ThSi2 (space group P6/mmm) by PET-OMat-S (machine-learned potential) → volume per atom 20.5 A^3/atom [observed: volume 19.35 Å³/atom (diffraction)]
orthorhombic CrNiAl (space group #38) by DFT (PBE) → volume per atom 13.2 A^3/atom